ScTaO4 (Cmc21), at 10 GPa
functional: PBEsol
unit-cell parameter a: 3.699 angstrom
lattice parameter b: 14.88 angstrom
lattice parameter c: 5.065 angstrom
ρ: 6.909 g/cm³
⟨dNN⟩: 1.930 angstrom
shortest O–neighbor distance in the first coordination shell: 1.842 angstrom

InLiO2 (P4/nmm), -1.5% biaxial strain parallel to (001)
functional: r2SCAN+D3(BJ)
calculated E_gap: 1.61 eV
experiment: unstrained InLiO2 (tetragonal, I41/amd): band gap = 4.0 eV (powder, UV-vis diffuse reflectance)

CSiTiW (R3m)
functional: WC
mean density of states in a window of roughly ±0.2 eV centred on EF: 0.718 states/eV per atom
mean carrier speed at the Fermi energy: 3.797 10⁵ m/s

Ta2O5 (Cmmm), -2% uniaxial strain along [010]
functional: CHGNet 0.3.0 (machine-learned potential)
elastic strain energy: 4.089 meV atom⁻¹
axial stress under uniaxial loading (tensile positive): -4.746 GPa